Simulation summary

At the revPBE level, the (11-20) facet of intermetallic MgCu3 [R-3m] (4.1 Å thick film) shows a work function Φ of 3.2 eV.

According to MACE-MPA-0 (machine-learned potential), V_Zn^0 in hexagonal ZnTe [P63mc] (36-atom cell, Zn-rich growth conditions) has a defect formation energy of 2.0 eV.

At the PBEsol level, Mg3Cd [P63/mmc] shows a calculated electronic band gap of 0.0 eV.

According to PBEsol, Ta substituting for Sc in B2 ScRu [Pm-3m] (1 in 16) has an a-axis lattice constant of 3.166 Å, a ⟨d_NN⟩ (dopant site, 8-fold coordination) of 2.679 Å and a lattice volume change on a per-atom basis of -0.207 %.

At the r²SCAN level, ordered Mg0.5Cd0.5Al0.5In1.5S4 [R3m] shows a mixing enthalpy with respect to F-43m MgCdIn4S8 and F-43m MgCdAl4S8 of 14.19 meV per atom.

At the MACE-MPA-0 (machine-learned potential) level, a neutral H interstitial in α-Ga4GeO8 [C2/m] (26-atom cell, from the pure elements) shows a defect formation energy of -0.3 eV.

At the r²SCAN level, a neutral Te vacancy (site 2 of 2) in a sheet of Hf4SeS3Te4 (36-atom cell) (remark: doubtful) shows a work function Φ of 4.6 eV.

At the PBE level, V_Se^0 (site 6 of 7) in ordered W0.75Mo0.25Se1.75Te0.25 [P3m1] (supercell size: 36 atoms, reference: pure elements) (remark: doubtful: it includes the strain energy of another functional's geometry) shows a defect formation energy of 2.7 eV.

According to HSE06, V_Si^0 (site 1 of 2) in ScSi2TaO8 [I-4m2] (36 atoms per supercell) has a calculated largest energy gap near the Fermi level of 3.760 eV and a calculated electronic gap between occupied and empty levels of 3.760 eV.

According to PBE, a (010) film of Sc2Pt3Si2 (about 9 Å thick, with Lu for the outermost Sc) has an electronic DOS in a window of about ±0.2 eV centered on the Fermi energy of 0.468 states/eV per atom.

At the PBEsol level, the (100) surface of WMoN2 [Imm2] (4.3 Å film) shows an electronic DOS in a window of about ±0.2 eV centered on the Fermi energy of 0.680 states/eV per atom.

At the optB88-vdW level, Hf3AsPS3 [P-6] shows a volume per atom of 20 A^3/atom.

According to PET-OMAD-S+D3(BJ) (machine-learned potential), a 2D slab of AsSbSeTe2 [R3m] (number of layers: 1) has a cleaving energy of 0.8 J/m^2.

Experimentally, HfN (Fm-3m) has a shear modulus of 202 GPa (cubic), a Young's modulus of 420 GPa (ceramic, 298 K, stoichiometric, porosity unknown), a C11 of 679 GPa (rock salt), a C12 of 119 GPa (295 K, neutron scattering), a C44 of 150 GPa (rock salt) and a Poisson's ratio of 0.25 (cubic). At the SevenNet-0 (machine-learned potential) level, rocksalt HfN shows a G_VRH of 93.22 GPa, a VRH Young's modulus of 251.8 GPa, a c11 of 490.0 GPa, a c12 of 175.7 GPa, a c44 of 64.78 GPa and a Poisson's ratio (Voigt–Reuss–Hill average) of 0.350.

Measurements on LaCrGe3 (P63/mmc) find an ordered moment of 1.25 μB (hexagonal BaNiO3-type, for Cr). At the LDA level, lanthanum chromium germanide (LaCrGe3) [P63/mmc] shows an electronic DOS in a window of about ±0.4 eV centered on the Fermi energy of 0.457 states/eV per atom, a spin polarization P close to the Fermi level of -3.77 % and a highest spin moment of any atom of 1.240 μB.

At the PBE level, ruthenium germanide (RuGe2) [Fm-3m] shows an electronic DOS in a window of about ±0.2 eV centered on the Fermi energy of 0.801 states/eV per atom and an avg. Fermi velocity v_F of 4.596 10⁵ m/s.

When WP2 (Cmc21) is measured, the band gap is 0 eV (a metal, no gap). According to LDA, WP2 [Cmc21] has a calculated electronic band gap of 0.0 eV.

At the PBEsol level, intermetallic Ag3Al4 [I4/mmm] shows a bulk modulus B_0 of 100 GPa.

According to LDA, ordered Na0.5Li0.5Ta0.5Nb0.5O3 [R3] has an E_f of -2.9 eV atom⁻¹.

At the PET-MAD-S 1.6 (machine-learned potential) level, ordered Mg0.375Cd0.125Zn0.5Se [P3m1] shows a G_VRH of 21.33 GPa, a VRH Young's modulus of 56.39 GPa, a c11 of 82.28 GPa, a c12 of 38.84 GPa, a c13 of 33.76 GPa and a c33 of 98.73 GPa.

According to LDA, ordered GeS0.2Se0.4Te0.4 [Cm] (remark: doubtful: the gap is so narrow that the bands may be crossed or inverted) has a calculated minimum direct energy gap of 0.207 eV.

According to r²SCAN, the (1 1 0) facet of zincblende Si0.5Ge0.5 (hydrogen-terminated film, 11.9 Å thick) has an ionization energy of 4.7 eV.

According to r²SCAN, Bi_Ca in NaCl-type CaSe (1 of 16 replaced) has a ΔE_sub of 5.7 eV.

According to LDA, ordered SnS1.5Se0.5 [P3m1] has a calculated largest energy gap near the Fermi level of 0.493 eV and a calculated electronic gap between occupied and empty levels of 0.493 eV.

Experimentally, undoped SiC (β (cubic, diamond-type), F-43m) has a band gap of 2.2 eV. According to PBE, N_C in beta-SiC (doped with 12.5% nitrogen) has a calculated largest energy gap near the Fermi level of 0.829 eV and a calculated electronic gap between occupied and empty levels of 0.000 eV.

At the MACE-MPA-0 (machine-learned potential) level, NbAs [I41md] shows an E_f of -0.7 eV atom⁻¹.

At the RPBE level, V_Co^0 in cobalt nickel silicide (CoNiSi4) [P4/mmm] (biaxially strained by -2% in the (001) plane, supercell of 24 atoms, pure-element chemical potentials) (remark: doubtful: it includes the strain energy of another functional's geometry) shows a defect formation energy of 2.4 eV.

According to PBE, the (11-20) facet of Cs4PBr [R-3m] (15.6 Å thick film) has a conduction band minimum below the vacuum level of 1.9 eV.

According to r²SCAN, the (10-10) facet of hcp Al [P63/mmc] (7.4 Å thick film) (remark: doubtful) has an electronic DOS in a window of about ±0.2 eV centered on the Fermi energy of 0.384 states/eV per atom.

At the LDA level, the (1 0 0) facet of matlockite PbFCl [P4/nmm] (6.0 Å thick film) shows an ionization energy of 6.3 eV.

According to PBE, the (1 0 0) facet of Si2CN4 [Aea2] (13.8 Å thick film) has an ionization energy of 6.6 eV.

According to HSE06@PBE, the (0 1 0) facet of ordered Mg0.25Cd0.5Hg0.25Se [Cm] (6.4 Å thick film) has a conduction band minimum below the vacuum level of 3.9 eV.